formula  symmetry  system  theory  result  experiment
YBi2O3Cl3  C2/m  -  a learned potential, harmonic, on a structure that the potential relaxed and DFT didn't  lowest optical phonon at Γ (negative if imaginary) by a learned potential 75 cm⁻¹; highest phonon at Γ without the LO shift by a learned potential 550 cm⁻¹; lowest phonon among the waves that double the cell (negative if imaginary) by a learned potential 25 cm⁻¹; most imaginary phonon (negative, or 0 if there is none) by a learned potential 0 cm⁻¹; top of the phonon spectrum by a learned potential 578 cm⁻¹; mean phonon frequency by a learned potential 236 cm⁻¹  -
Bi2GeSe4  R-3m  -  PET-MAD, harmonic (on a structure that the potential relaxed and DFT didn't)  lowest optical phonon at Γ (negative if imaginary) by a learned potential 31 cm⁻¹; highest phonon at Γ without the LO shift by a learned potential 185 cm⁻¹; lowest phonon among the waves that double the cell (negative if imaginary) by a learned potential 13 cm⁻¹; most imaginary phonon (negative, or 0 if there is none) by a learned potential 0 cm⁻¹; top of the phonon spectrum by a learned potential 199 cm⁻¹; mean phonon frequency by a learned potential 98 cm⁻¹  -
Hf3W3BeSn2  P-62m  element: Sn  a learned potential, harmonic, on a structure that the potential relaxed and DFT didn't  lowest optical phonon at Γ (negative if imaginary) by a learned potential 31 cm⁻¹; highest phonon at Γ without the LO shift by a learned potential 628 cm⁻¹; lowest phonon among the waves that double the cell (negative if imaginary) by a learned potential -5 cm⁻¹; most imaginary phonon (negative, or 0 if there is none) by a learned potential -10 cm⁻¹; top of the phonon spectrum by a learned potential 636 cm⁻¹  -
Cs2LiTlF6  Fm-3m, no. 225  element: Li  a learned potential, harmonic, on a structure that the potential relaxed and DFT didn't  lowest optical phonon at Γ (negative if imaginary) by a learned potential 85 cm⁻¹; highest phonon at Γ without the LO shift by a learned potential 469 cm⁻¹; lowest phonon among the waves that double the cell (negative if imaginary) by a learned potential 28 cm⁻¹; most imaginary phonon (negative, or 0 if there is none) by a learned potential -19 cm⁻¹; top of the phonon spectrum by a learned potential 469 cm⁻¹  -
gamma-KNO3  -  -  PET-MAD, harmonic (on a structure that the potential relaxed and DFT didn't)  lowest optical phonon at Γ (negative if imaginary) by a learned potential 121 cm⁻¹; highest phonon at Γ without the LO shift by a learned potential 1339 cm⁻¹; lowest phonon among the waves that double the cell (negative if imaginary) by a learned potential 61 cm⁻¹; most imaginary phonon (negative, or 0 if there is none) by a learned potential 0 cm⁻¹; top of the phonon spectrum by a learned potential 1421 cm⁻¹; mean phonon frequency by a learned potential 472 cm⁻¹  -
vacancy-ordered double perovskite Cs2PdBr6  -  -  PET-MAD, harmonic (on a structure that the potential relaxed and DFT didn't)  lowest optical phonon at Γ (negative if imaginary) by a learned potential 42 cm⁻¹; highest phonon at Γ without the LO shift by a learned potential 252 cm⁻¹; lowest phonon among the waves that double the cell (negative if imaginary) by a learned potential 21 cm⁻¹; most imaginary phonon (negative, or 0 if there is none) by a learned potential 0 cm⁻¹; top of the phonon spectrum by a learned potential 259 cm⁻¹; mean phonon frequency by a learned potential 99 cm⁻¹  highest zone-centre phonon 255 cm⁻¹ (powder, far-infrared ATR peak)
CaLaPdH5  I4mm, no. 107  element: H  a learned potential, harmonic, on a structure that the potential relaxed and DFT didn't  lowest optical phonon at Γ (negative if imaginary) by a learned potential 94 cm⁻¹; highest phonon at Γ without the LO shift by a learned potential 1243 cm⁻¹; lowest phonon among the waves that double the cell (negative if imaginary) by a learned potential 54 cm⁻¹; most imaginary phonon (negative, or 0 if there is none) by a learned potential 0 cm⁻¹; top of the phonon spectrum by a learned potential 1270 cm⁻¹; mean phonon frequency by a learned potential 591 cm⁻¹  -
Sr3Hg11Te2  R-3m, no. 166  -  a learned potential, harmonic, on a structure that the potential relaxed and DFT didn't  lowest optical phonon at Γ (negative if imaginary) by a learned potential 15 cm⁻¹; highest phonon at Γ without the LO shift by a learned potential 139 cm⁻¹; lowest phonon among the waves that double the cell (negative if imaginary) by a learned potential -11 cm⁻¹; most imaginary phonon (negative, or 0 if there is none) by a learned potential -11 cm⁻¹; top of the phonon spectrum by a learned potential 140 cm⁻¹  -
Na2GeO3  Cmc21, no. 36  element: Na  a learned potential, harmonic, on a structure that the potential relaxed and DFT didn't  lowest optical phonon at Γ (negative if imaginary) by a learned potential 139 cm⁻¹; highest phonon at Γ without the LO shift by a learned potential 827 cm⁻¹; lowest phonon among the waves that double the cell (negative if imaginary) by a learned potential 55 cm⁻¹; most imaginary phonon (negative, or 0 if there is none) by a learned potential 0 cm⁻¹; top of the phonon spectrum by a learned potential 890 cm⁻¹; mean phonon frequency by a learned potential 347 cm⁻¹  -
Tl2SrF4  I4/mmm  -  a learned potential, harmonic, on a structure that the potential relaxed and DFT didn't  lowest optical phonon at Γ (negative if imaginary) by a learned potential 46 cm⁻¹; highest phonon at Γ without the LO shift by a learned potential 351 cm⁻¹; lowest phonon among the waves that double the cell (negative if imaginary) by a learned potential 22 cm⁻¹; most imaginary phonon (negative, or 0 if there is none) by a learned potential 0 cm⁻¹; top of the phonon spectrum by a learned potential 362 cm⁻¹; mean phonon frequency by a learned potential 168 cm⁻¹  -
LiTaH4  P4/mmm, no. 123  element: H  PET-MAD, harmonic, on a structure that the potential relaxed and DFT didn't  lowest optical phonon at Γ (negative if imaginary) by a learned potential 245 cm⁻¹; highest phonon at Γ without the LO shift by a learned potential 1625 cm⁻¹; lowest phonon among the waves that double the cell (negative if imaginary) by a learned potential 45 cm⁻¹; most imaginary phonon (negative, or 0 if there is none) by a learned potential 0 cm⁻¹; top of the phonon spectrum by a learned potential 1680 cm⁻¹; mean phonon frequency by a learned potential 893 cm⁻¹  -
NaInSnTe4  I-4, no. 82  element: In  PET-OMAD, harmonic (on a structure that the potential relaxed and DFT didn't)  lowest optical phonon at Γ (negative if imaginary) by a learned potential 34 cm⁻¹; highest phonon at Γ without the LO shift by a learned potential 185 cm⁻¹; lowest phonon among the waves that double the cell (negative if imaginary) by a learned potential 13 cm⁻¹; most imaginary phonon (negative, or 0 if there is none) by a learned potential 0 cm⁻¹; top of the phonon spectrum by a learned potential 193 cm⁻¹; mean phonon frequency by a learned potential 103 cm⁻¹  -
SnGeRu2Se2  Pm, no. 6  element: Sn  a learned potential, harmonic, on a structure that the potential relaxed and DFT didn't  lowest optical phonon at Γ (negative if imaginary) by a learned potential 92 cm⁻¹; highest phonon at Γ without the LO shift by a learned potential 305 cm⁻¹; lowest phonon among the waves that double the cell (negative if imaginary) by a learned potential 61 cm⁻¹; most imaginary phonon (negative, or 0 if there is none) by a learned potential 0 cm⁻¹; top of the phonon spectrum by a learned potential 319 cm⁻¹; mean phonon frequency by a learned potential 191 cm⁻¹  -
CsSiBr3  R3m, no. 160  -  PET-MAD, harmonic (on a structure that the potential relaxed and DFT didn't)  lowest optical phonon at Γ (negative if imaginary) by a learned potential 33 cm⁻¹; highest phonon at Γ without the LO shift by a learned potential 291 cm⁻¹; lowest phonon among the waves that double the cell (negative if imaginary) by a learned potential 13 cm⁻¹; most imaginary phonon (negative, or 0 if there is none) by a learned potential 0 cm⁻¹; top of the phonon spectrum by a learned potential 322 cm⁻¹; mean phonon frequency by a learned potential 104 cm⁻¹  -
K2BaSnS4  Cm, no. 8  -  a learned potential, harmonic, on a structure that the potential relaxed and DFT didn't  lowest optical phonon at Γ (negative if imaginary) by a learned potential 69 cm⁻¹; highest phonon at Γ without the LO shift by a learned potential 346 cm⁻¹; lowest phonon among the waves that double the cell (negative if imaginary) by a learned potential 35 cm⁻¹; most imaginary phonon (negative, or 0 if there is none) by a learned potential 0 cm⁻¹; top of the phonon spectrum by a learned potential 371 cm⁻¹; mean phonon frequency by a learned potential 167 cm⁻¹  -
RbLiSiO3  Cc, no. 9  -  a learned potential, harmonic, on a structure that the potential relaxed and DFT didn't  lowest optical phonon at Γ (negative if imaginary) by a learned potential 56 cm⁻¹; highest phonon at Γ without the LO shift by a learned potential 1044 cm⁻¹; lowest phonon among the waves that double the cell (negative if imaginary) by a learned potential 49 cm⁻¹; most imaginary phonon (negative, or 0 if there is none) by a learned potential 0 cm⁻¹; top of the phonon spectrum by a learned potential 1126 cm⁻¹; mean phonon frequency by a learned potential 424 cm⁻¹  -
K2PtO  P4/mmm, no. 123  -  PET-MAD, harmonic (on a structure that the potential relaxed and DFT didn't)  lowest optical phonon at Γ (negative if imaginary) by a learned potential 72 cm⁻¹; highest phonon at Γ without the LO shift by a learned potential 616 cm⁻¹; lowest phonon among the waves that double the cell (negative if imaginary) by a learned potential -25 cm⁻¹; most imaginary phonon (negative, or 0 if there is none) by a learned potential -25 cm⁻¹; top of the phonon spectrum by a learned potential 728 cm⁻¹  -
Hf2OsGe2  P4/mbm, no. 127  element: Ge  a learned potential, harmonic, on a structure that the potential relaxed and DFT didn't  lowest optical phonon at Γ (negative if imaginary) by a learned potential -46 cm⁻¹; highest phonon at Γ without the LO shift by a learned potential 296 cm⁻¹; lowest phonon among the waves that double the cell (negative if imaginary) by a learned potential 35 cm⁻¹; most imaginary phonon (negative, or 0 if there is none) by a learned potential -46 cm⁻¹; top of the phonon spectrum by a learned potential 307 cm⁻¹  -
Ca3B2AsH9  P21, no. 4  -  a learned potential, harmonic, on a structure that the potential relaxed and DFT didn't  lowest optical phonon at Γ (negative if imaginary) by a learned potential 88 cm⁻¹; highest phonon at Γ without the LO shift by a learned potential 2463 cm⁻¹; lowest phonon among the waves that double the cell (negative if imaginary) by a learned potential 51 cm⁻¹; most imaginary phonon (negative, or 0 if there is none) by a learned potential 0 cm⁻¹; top of the phonon spectrum by a learned potential 2468 cm⁻¹; mean phonon frequency by a learned potential 888 cm⁻¹  -
CaBe2Sb2  P-3m1, no. 164  element: Sb  a learned potential, harmonic, on a structure that the potential relaxed and DFT didn't  lowest optical phonon at Γ (negative if imaginary) by a learned potential 50 cm⁻¹; highest phonon at Γ without the LO shift by a learned potential 425 cm⁻¹; lowest phonon among the waves that double the cell (negative if imaginary) by a learned potential -14 cm⁻¹; most imaginary phonon (negative, or 0 if there is none) by a learned potential -14 cm⁻¹; top of the phonon spectrum by a learned potential 461 cm⁻¹  -
Cs3RbCu3Cd5Sb15  R3, no. 146  element: Cs  a learned potential, harmonic, on a structure that the potential relaxed and DFT didn't  lowest optical phonon at Γ (negative if imaginary) by a learned potential 30 cm⁻¹; highest phonon at Γ without the LO shift by a learned potential 202 cm⁻¹; lowest phonon among the waves that double the cell (negative if imaginary) by a learned potential 23 cm⁻¹; most imaginary phonon (negative, or 0 if there is none) by a learned potential 0 cm⁻¹; top of the phonon spectrum by a learned potential 202 cm⁻¹; mean phonon frequency by a learned potential 106 cm⁻¹  -
IrBiAs  P21/c  -  a learned potential, harmonic, on a structure that the potential relaxed and DFT didn't  lowest optical phonon at Γ (negative if imaginary) by a learned potential 70 cm⁻¹; highest phonon at Γ without the LO shift by a learned potential 291 cm⁻¹; lowest phonon among the waves that double the cell (negative if imaginary) by a learned potential 47 cm⁻¹; most imaginary phonon (negative, or 0 if there is none) by a learned potential 0 cm⁻¹; top of the phonon spectrum by a learned potential 291 cm⁻¹; mean phonon frequency by a learned potential 158 cm⁻¹  -
Ti2Be  I4/mcm, no. 140  -  PET-MAD, harmonic (on a structure that the potential relaxed and DFT didn't)  lowest optical phonon at Γ (negative if imaginary) by a learned potential -194 cm⁻¹; highest phonon at Γ without the LO shift by a learned potential 764 cm⁻¹; lowest phonon among the waves that double the cell (negative if imaginary) by a learned potential -194 cm⁻¹; most imaginary phonon (negative, or 0 if there is none) by a learned potential -194 cm⁻¹; top of the phonon spectrum by a learned potential 770 cm⁻¹  -
Sr4Ti5P2O9  P4/mmm, no. 123  -  a learned potential, harmonic, on a structure that the potential relaxed and DFT didn't  lowest optical phonon at Γ (negative if imaginary) by a learned potential 69 cm⁻¹; highest phonon at Γ without the LO shift by a learned potential 660 cm⁻¹; lowest phonon among the waves that double the cell (negative if imaginary) by a learned potential 40 cm⁻¹; most imaginary phonon (negative, or 0 if there is none) by a learned potential 0 cm⁻¹; top of the phonon spectrum by a learned potential 739 cm⁻¹; mean phonon frequency by a learned potential 301 cm⁻¹  -
GaAlN2  Pmn21, no. 31  -  PET-MAD, harmonic (on a structure that the potential relaxed and DFT didn't)  lowest optical phonon at Γ (negative if imaginary) by a learned potential 169 cm⁻¹; highest phonon at Γ without the LO shift by a learned potential 745 cm⁻¹; lowest phonon among the waves that double the cell (negative if imaginary) by a learned potential 89 cm⁻¹; most imaginary phonon (negative, or 0 if there is none) by a learned potential 0 cm⁻¹; top of the phonon spectrum by a learned potential 816 cm⁻¹; mean phonon frequency by a learned potential 473 cm⁻¹  -
CaHg6Ge2  P4/mmm, no. 123  element: Ca  PET-MAD, harmonic, on a structure that the potential relaxed and DFT didn't  lowest optical phonon at Γ (negative if imaginary) by a learned potential -23 cm⁻¹; highest phonon at Γ without the LO shift by a learned potential 222 cm⁻¹; lowest phonon among the waves that double the cell (negative if imaginary) by a learned potential -45 cm⁻¹; most imaginary phonon (negative, or 0 if there is none) by a learned potential -45 cm⁻¹; top of the phonon spectrum by a learned potential 234 cm⁻¹  -
BaO  R3m, no. 160  -  a learned potential, harmonic, on a structure that the potential relaxed and DFT didn't  lowest optical phonon at Γ (negative if imaginary) by a learned potential 19 cm⁻¹; highest phonon at Γ without the LO shift by a learned potential 427 cm⁻¹; lowest phonon among the waves that double the cell (negative if imaginary) by a learned potential -7 cm⁻¹; top of the phonon spectrum by a learned potential 441 cm⁻¹  BaO (Fm-3m): highest zone-centre phonon 146 cm⁻¹ (infrared TO mode)
RbNaSiO3  P21, no. 4  -  a learned potential, harmonic, on a structure that the potential relaxed and DFT didn't  lowest optical phonon at Γ (negative if imaginary) by a learned potential 63 cm⁻¹; highest phonon at Γ without the LO shift by a learned potential 1038 cm⁻¹; lowest phonon among the waves that double the cell (negative if imaginary) by a learned potential -26 cm⁻¹; most imaginary phonon (negative, or 0 if there is none) by a learned potential -26 cm⁻¹; top of the phonon spectrum by a learned potential 1111 cm⁻¹  -
MoBeH4  I41/amd, no. 141  element: H  PET-OMat, harmonic, on a structure that the potential relaxed and DFT didn't  lowest optical phonon at Γ (negative if imaginary) by a learned potential -467 cm⁻¹; highest phonon at Γ without the LO shift by a learned potential 1869 cm⁻¹; lowest phonon among the waves that double the cell (negative if imaginary) by a learned potential -478 cm⁻¹; most imaginary phonon (negative, or 0 if there is none) by a learned potential -478 cm⁻¹; top of the phonon spectrum by a learned potential 1869 cm⁻¹  -
Li2WO4  P21/c  -  a learned potential, harmonic, on a structure that the potential relaxed and DFT didn't  lowest optical phonon at Γ (negative if imaginary) by a learned potential 76 cm⁻¹; highest phonon at Γ without the LO shift by a learned potential 866 cm⁻¹; lowest phonon among the waves that double the cell (negative if imaginary) by a learned potential 46 cm⁻¹; most imaginary phonon (negative, or 0 if there is none) by a learned potential 0 cm⁻¹; top of the phonon spectrum by a learned potential 962 cm⁻¹; mean phonon frequency by a learned potential 406 cm⁻¹  -
GdMnOsH6  F-43m, no. 216  element: H  a learned potential, harmonic, on a structure that the potential relaxed and DFT didn't  lowest optical phonon at Γ (negative if imaginary) by a learned potential 127 cm⁻¹; highest phonon at Γ without the LO shift by a learned potential 1908 cm⁻¹; lowest phonon among the waves that double the cell (negative if imaginary) by a learned potential 61 cm⁻¹; most imaginary phonon (negative, or 0 if there is none) by a learned potential 0 cm⁻¹; top of the phonon spectrum by a learned potential 1908 cm⁻¹; mean phonon frequency by a learned potential 773 cm⁻¹  -
Li5NbH2Si2O10  Pmm2, no. 25  -  a learned potential, harmonic, on a structure that the potential relaxed and DFT didn't  lowest optical phonon at Γ (negative if imaginary) by a learned potential -107 cm⁻¹; highest phonon at Γ without the LO shift by a learned potential 3385 cm⁻¹; lowest phonon among the waves that double the cell (negative if imaginary) by a learned potential -112 cm⁻¹; most imaginary phonon (negative, or 0 if there is none) by a learned potential -112 cm⁻¹; top of the phonon spectrum by a learned potential 3416 cm⁻¹  -